Compound; Space group; Case; Theory; Remark; Result; expt.
TiOCl (titanium(III) oxychloride); -; sheet; GGA-PBEsol; -; calculated E_gap 0.0 eV; -
tetragonal CeTi₂Ge₂Sb; P4mm, No. 99; -; GGA-PBEsol; -; "N(E) within ~0.2 eV of E_F 1.939 states/eV per atom; near-E_F spin polarization 41.74 %; highest spin moment of any atom 0.697 Bohr magnetons"; -
Sc2YN3; Immm; -; optB88-vdW; -; volume 13 Å^3/atom; -
tetragonal HfZr₃O₈; I4̄2m, No. 121; -; GGA-PBE; -; volume 12 Å^3/atom; -
trigonal CrFeAs₂; P3̄m1, No. 164; under biaxial strain of +1.5% in the (0001) plane, other dimensions fixed; GGA-PBE; -; "mean nearest-neighbor separation 2.473 Å; shortest As–X distance (X in the first shell) 2.441 Å; longest As bond length in the first coordination shell 2.572 Å"; -
KLi2CuO2; I4mm; -; AM05; -; calculated E_gap 2.4 eV; -
tetragonal CaSe₂; I4/mmm, No. 139; uniaxial strain ε = +2% along [001]; PET-MAD-S 1.6+D3(BJ) (machine-learned potential); without LO-TO splitting; highest Γ-point phonon frequency 246 cm-1; -
tetragonal RuWO₅; I4mm, No. 107; -; GGA-PBEsol; -; "N(E) within ~0.2 eV of E_F 0.589 states/eV per atom; near-E_F spin polarization -8.61 %; highest spin moment of any atom 0.404 Bohr magnetons"; -
monoclinic Ti₂NbAl₉; C2/m, No. 12; -; r²SCAN; -; N(E) within ~0.4 eV of E_F 0.333 states/eV per atom; -
FeB-type zirconium monosilicide; -; -; GGA-PBEsol; -; N(E) within ~0.2 eV of E_F 0.260 states/eV per atom; -
cubic Mn₃InC; Pm3̄m, No. 221; with the lattice vectors of Ti₃InC; GGA-PBEsol; -; "mean nearest-neighbor separation 2.273 Å; Mn-site bond length averaged over the 2 nearest neighbours 2.099 Å"; -
tetragonal GeTiO₃; P4mm, No. 99; -; GGA-PBEsol; -; "mass density 4.537 g/cm3; mean nearest-neighbor separation 1.901 Å; unit-cell parameter a 3.715 Å; unit cell dimension c 4.469 Å; Ge-site bond length averaged over the 8 nearest neighbours 2.498 Å"; -
ZrTi2PtSi4; Pm; -1.5% uniaxial strain along [010]; PET-OMat-S (machine-learned potential); -; volume 16 Å^3/atom; -
CuSb2GaTe5; P3m1; +2.4% biaxial strain in the (0001) plane; PBE+D3(BJ); -; volume 27 Å^3/atom; -
orthorhombic TiMoN₂F₄; Amm2, No. 38; -; PBE+D3(BJ); -; volume 15 Å^3/atom; -
wurtzite zinc telluride; -; +1.6% isotropic strain within the (0001) plane; PBE+D3(BJ); -; volume 29 Å^3/atom; unstrained ZnTe (P63mc): volume = 27.59 Å³/atom (diffraction)
rutile magnesium fluoride; -; under biaxial strain of +2% in the (001) plane, other dimensions fixed; GGA-PBE; -; "min. optical phonon freq. at Γ (imag. as negative) 104.5 cm-1; relative permittivity ε_r (electronic contribution, averaged over directions) 1.963; static refractive index n(0) averaged over directions 1.401; Δn (n_e − n_o) 0.010"; "unstrained MgF2 (P42/mnm): refractive index = 1.378 (293 K), size of the birefringence = 0.012 (single crystal, green light, optically positive); unstrained MgF2 (rutile, P42/mnm): electronic permittivity = 1.9"
rhombohedral InGaNSb; R3m, No. 160; -; PBE+D3(BJ); doubtful; average Fermi velocity 3.978 10⁵ m/s; -
trigonal GaAlN₂; P3m1, No. 156; -; GGA-PBEsol; -; "unit-cell parameter a 3.147 Å; unit cell dimension c 10.19 Å; mass density 4.739 g/cm3; mean nearest-neighbor separation 1.912 Å; shortest Ga–X distance (X in the first shell) 1.930 Å; longest Ga bond length in the first coordination shell 1.964 Å"; -
ZrSiO4; I41/amd; +3% biaxial strain in the (100) plane; rigid-ion Morse (force field); -; volume 11 Å^3/atom; unstrained ZrSiO4 (I41/amd): volume = 10.91 Å³/atom (diffraction)
cubic La₂CoTiO₆; Fm3̄m, No. 225; -; vdW-DF-C09; -; "N(E) within ~0.2 eV of E_F 0.219 states/eV per atom; near-E_F spin polarization 99.01 %; highest spin moment of any atom 0.878 Bohr magnetons"; La2CoTiO6 (P21/c): ordered moment = 2.88 μB (for Co, 1.5 K, neutron powder diffraction)
TiNiSi4; R-3m; -1% uniaxial strain along [11-20]; GGA-PBE; -; N(E) within ~0.2 eV of E_F 0.341 states/eV per atom; -
YTaO4; P21/c; -; SevenNet-0 (machine-learned potential); -; volume 13 Å^3/atom; YTaO4 (P2/c): volume = 12.22 Å³/atom (diffraction)
rhombohedral Co₂PF; R3̄m, No. 166; -; GGA-PBEsol; -; "N(E) within ~0.2 eV of E_F 0.680 states/eV per atom; average Fermi velocity 2.758 10⁵ m/s"; -